First-principles data

rock-salt YbTe by PBE (remark: 4f levels left out) => electronic density of states near the Fermi level (within about 0.2 eV) 0.688 states/eV per atom, avg. Fermi velocity vF 1.215 10⁵ m/s
Ge3Si3N8 in P-6, +1.5% biaxial (0001) strain at constant perpendicular cell length by PBEsol (remark: doubtful) => directionally averaged hole effective mass (harmonic mean) 2.973 m_e
WZrS4 in I-4 by MACE-MPA-0 (machine-learned potential) => GH 3.83 GPa, Hill-averaged Young's modulus 10.83 GPa, elastic tensor component C11 26.87 GPa, elastic tensor component C12 15.90 GPa, elastic tensor component C13 18.31 GPa, elastic tensor component C33 27.86 GPa
Sr2TiMnO6 in P4/mmm, uniaxially strained by +2% along [100] by LAK (remark: not the ground state) => computed energy band gap 0.00 eV
Ba2InAsO6 in P4/mmm by PET-OMat-S (machine-learned potential) => bulk elastic modulus 111 GPa
WTiCN in R3m by PBEsol => electronic density of states near the Fermi level (within about 0.2 eV) 0.335 states/eV per atom, avg. Fermi velocity vF 6.371 10⁵ m/s
Pb2TiSnO6 in I4/mmm by optB88-vdW => cell volume per atom 13.4 Å3/atom
Cd2SnGeO6 in R3 by HSE06 => computed direct band gap 2.770 eV
rock-salt AlN, [001]–[110] shear strain: +1.2% by PBEsol => mean electronic dielectric constant ε∞ 5.155 [experiment: unstrained AlN (P63mc): electronic permittivity = 4.6]
TaNb in Cmmm by LDA => computed energy band gap 0.00 eV
Mg2SSe in R-3m, +2.4% biaxial strain parallel to (11-20) by PET-OMat-S (machine-learned potential) => lowest zone-centre optic mode frequency (negative when imaginary) 108.7 cm^-1
Mn2HgTe3 in I-4m2, moments aligned ferromagnetically by PBE => magnetic moment 1.63 μB per atom
HfNbGe2 in R-3m by PET-OMat-S (machine-learned potential) => cell volume per atom 19.1 Å3/atom
In2AuSb3 in P-3m1 by revPBE+D3(BJ) => electronic density of states near the Fermi level (within about 0.2 eV) 0.547 states/eV per atom
CoPtPd2Si4 in Pm, uniaxially strained by -0.75% along [001] by PBE => maximum first-shell Pd–neighbour separation r_max 2.885 Å, mean transverse normal strain 0.269 %
B1 SrSe by PBE => cell volume per atom 31.2 Å3/atom [experiment: volume = 30.23 Å³/atom (diffraction)]
InGa6Sb7 in R3m, uniaxially strained by -2% along [11-20] by PBE => computed energy band gap 0.00 eV
CaF2 in Fm-3m by PBEsol => ΔHf -3.97 eV atom⁻¹ [experiment: formation enthalpy = -1219.6 kJ/mol]
SrCa2F6 in I4/mmm by GW (G0W0@PBEsol) => computed energy band gap 10.38 eV
Pt2AgZn in Pmmm, +2% biaxial strain parallel to (100) by PBEsol (remark: doubtful) => strain energy 10.39 meV/atom
Pt3Pd in Cmmm, uniaxially strained by -0.5% along [100] by PBEsol => electronic density of states near the Fermi level (within about 0.2 eV) 1.830 states/eV per atom, strain energy 0.234 meV/atom, tension-positive uniaxial stress -1.020 GPa
Li4NH in I41/a by PBEsol => ΔHf -0.43 eV atom⁻¹
Ni4GeSi3 in R3 by LDA => ΔHf -0.41 eV atom⁻¹
AlGaB2As4 in P-42m by PBE0@PBE => computed direct band gap 1.970 eV